Crystal  Space group  System  Theory  Remark  Result  observed
δ2-MoN  -  +1.5% uniaxial strain along [1-100]  DFT-PBE  -  mean density of states in a window of roughly ±0.2 eV centred on E$_F$ 0.486 states/eV per atom; ⟨v$_F$⟩ 6.705 10⁵ m/s; ΔE vs. the undeformed cell 3.207 meV/atom; applied uniaxial stress (σ > 0 for tension) 6.612 GPa  -
orthorhombic Ir$_2$PtNiSi$_4$  Amm2  -  DFT-PBEsol  -  mean density of states in a window of roughly ±0.2 eV centred on E$_F$ 0.281 states/eV per atom  -
trigonal Pb$_2$Si$_3$C$_3$Sn$_2$  P3m1  -  r²SCAN+rVV10  -  mean density of states in a window of roughly ±0.2 eV centred on E$_F$ 0.299 states/eV per atom  -
orthorhombic SiC  Pmm2  -  revPBE  -  mean density of states in a window of roughly ±0.2 eV centred on E$_F$ 0.146 states/eV per atom  -
WSO6  -  sheet  DFT-PBEsol  doubtful  mean density of states in a window of roughly ±0.2 eV centred on E$_F$ 0.123 states/eV per atom  -
orthorhombic Pd$_2$Cu  Cmcm  at 8 GPa  WC  -  mean density of states in a window of roughly ±0.2 eV centred on E$_F$ 0.897 states/eV per atom  -
tetragonal SmSbTe  P4/nmm  +0.75% shear strain between [110] and [001]  DFT-r2SCAN  -  mean density of states in a window of roughly ±0.2 eV centred on E$_F$ 0.987 states/eV per atom; spin polarization near E$_F$ 56.28 %; maximum spin magnetic moment on a single atom 5.154 μ_B  -
cubic Zr$_3$Ag  Pm$\bar{3}$m  -  DFT-PBEsol  -  mean density of states in a window of roughly ±0.2 eV centred on E$_F$ 1.303 states/eV per atom; ⟨v$_F$⟩ 2.850 10⁵ m/s  -
delta-TaN  Fm-3m  -  DFT-r2SCAN  -  mean density of states in a window of roughly ±0.2 eV centred on E$_F$ 0.364 states/eV per atom; ⟨v$_F$⟩ 10.29 10⁵ m/s  -
tetragonal LaRhGe$_3$  I4mm  -1% biaxial strain in the (001) plane  DFT-r2SCAN  -  mean density of states in a window of roughly ±0.2 eV centred on E$_F$ 0.295 states/eV per atom; ΔE vs. the undeformed cell 2.319 meV/atom; half-trace of the in-plane stress tensor (compression negative) -1.883 GPa  -
orthorhombic Zr$_2$TiVSi$_4$  Pmm2  -  optB88-vdW  -  mean density of states in a window of roughly ±0.2 eV centred on E$_F$ 0.533 states/eV per atom  -
tetragonal CdPbSe$_2$  P4/mmm  -  PW91  -  mean density of states in a window of roughly ±0.2 eV centred on E$_F$ 0.168 states/eV per atom  -
Ta2CSi  R-3m  -  DFT-PBE  -  mean density of states in a window of roughly ±0.2 eV centred on E$_F$ 0.659 states/eV per atom; ⟨v$_F$⟩ 5.154 10⁵ m/s  -
orthorhombic NiSi  Pnma  -  DFT-r2SCAN  -  mean density of states in a window of roughly ±0.2 eV centred on E$_F$ 0.274 states/eV per atom  -
hexagonal WVSe$_4$  P$\bar{6}$m2  on the lattice of WVS4  PBE+D3(BJ)  -  mean density of states in a window of roughly ±0.2 eV centred on E$_F$ 0.409 states/eV per atom; spin polarization near E$_F$ -13.85 %; maximum spin magnetic moment on a single atom 0.454 μ_B  -
tetragonal La$_2$TiFeO$_6$  P4/mmm  -  DFT-PBEsol  -  mean density of states in a window of roughly ±0.2 eV centred on E$_F$ 0.400 states/eV per atom; spin polarization near E$_F$ -59.64 %; maximum spin magnetic moment on a single atom 1.498 μ_B  -
α-Ta$_2$C  -  -1% biaxial strain in the (0001) plane  DFT-PBEsol  doubtful: the k-mesh, or the interpolation on it, may be too coarse  mean density of states in a window of roughly ±0.2 eV centred on E$_F$ 0.227 states/eV per atom; ⟨v$_F$⟩ 3.991 10⁵ m/s  -
tetragonal TiAg  P4/nmm  -  r²SCAN+rVV10  -  mean density of states in a window of roughly ±0.2 eV centred on E$_F$ 0.529 states/eV per atom; ⟨v$_F$⟩ 4.262 10⁵ m/s  -
B2 AlRu  -  on the lattice of TiRu  optB88-vdW  -  mean density of states in a window of roughly ±0.2 eV centred on E$_F$ 0.896 states/eV per atom; ⟨v$_F$⟩ 5.008 10⁵ m/s; arithmetic mean of the Voigt and Reuss shear moduli 80.19 GPa; Young's modulus E in the Hill approximation 202.7 GPa; C$_{11}$ 234.0 GPa; C$_{12}$ 97.71 GPa  unstrained AlRu (Pm-3m): shear modulus 106 GPa (polycrystal, experimental column of Table 8), Young's modulus 271 GPa (polycrystal, experimental column of Table 8)
trigonal ScGe$_2$GaTe$_5$  P3m1  on the lattice of ScGe2SbTe5  rev-vdW-DF2  -  mean density of states in a window of roughly ±0.2 eV centred on E$_F$ 0.398 states/eV per atom  -
trigonal CoCu  P3m1  +0.75% biaxial strain in the (0001) plane  DFT-PBE  -  mean density of states in a window of roughly ±0.2 eV centred on E$_F$ 0.705 states/eV per atom; spin polarization near E$_F$ -53.51 %; maximum spin magnetic moment on a single atom 1.654 μ_B; ΔE vs. the undeformed cell 1.410 meV/atom; half-trace of the in-plane stress tensor (compression negative) 2.703 GPa  -
BaIrAgIn2  I4mm  +1% uniaxial strain along [110], other dimensions held  DFT-r2SCAN  -  mean density of states in a window of roughly ±0.2 eV centred on E$_F$ 0.578 states/eV per atom; ΔE vs. the undeformed cell 0.400 meV/atom; applied uniaxial stress (σ > 0 for tension) 0.698 GPa  -
hexagonal HfNbN$_2$  P$\bar{6}$m2  -  SCAN  -  mean density of states in a window of roughly ±0.2 eV centred on E$_F$ 0.327 states/eV per atom; ⟨v$_F$⟩ 4.784 10⁵ m/s  -
In3AlAs4  Pmmm  on the lattice of In3AlSb4  DFT-PBEsol  -  mean density of states in a window of roughly ±0.2 eV centred on E$_F$ 0.425 states/eV per atom  -
monoclinic WCS  C2/m  at 7.5 GPa  rev-vdW-DF2  -  mean density of states in a window of roughly ±0.2 eV centred on E$_F$ 0.379 states/eV per atom  -
hexagonal HfN  P6$_3$/mmc  started as P63/mmc  DFT-PBEsol  -  mean density of states in a window of roughly ±0.2 eV centred on E$_F$ 0.253 states/eV per atom  -
tetragonal MnFeGe$_4$  I422  +1% biaxial strain in the (100) plane  DFT-PBEsol  -  mean density of states in a window of roughly ±0.2 eV centred on E$_F$ 0.554 states/eV per atom; spin polarization near E$_F$ -24.97 %; maximum spin magnetic moment on a single atom 1.371 μ_B; ΔE vs. the undeformed cell 2.829 meV/atom; half-trace of the in-plane stress tensor (compression negative) 3.261 GPa  -
trigonal TaSn$_2$S$_6$  P$\bar{3}$m1  on the lattice of TaSn2Se6  DFT (LDA)  -  mean density of states in a window of roughly ±0.2 eV centred on E$_F$ 0.309 states/eV per atom  -
orthorhombic Fe$_2$PtCo  Pmmm  -  DFT-PBE  -  mean density of states in a window of roughly ±0.2 eV centred on E$_F$ 1.083 states/eV per atom; ⟨v$_F$⟩ 2.799 10⁵ m/s; spin polarization near E$_F$ -68.51 %; maximum spin magnetic moment on a single atom 2.806 μ_B  -
cubic Sr$_2$MnMoO$_6$  Fm$\bar{3}$m  at 4.5 GPa  DFT-PBE  doubtful  mean density of states in a window of roughly ±0.2 eV centred on E$_F$ 0.278 states/eV per atom; spin polarization near E$_F$ -50.80 %; maximum spin magnetic moment on a single atom 1.978 μ_B  Sr2MnMoO6 (P21/c) at ambient pressure: ordered moment 4.17 μB (for Mn, 1.8 K, neutron powder diffraction)
hexagonal Ta$_6$GaSn  P$\bar{6}$m2  -  DFT (LDA)  -  mean density of states in a window of roughly ±0.2 eV centred on E$_F$ 1.216 states/eV per atom  -
rhombohedral Hf$_2$Pb$_3$C$_3$Sn$_2$  R3m  -  AM05  -  mean density of states in a window of roughly ±0.2 eV centred on E$_F$ 0.524 states/eV per atom  -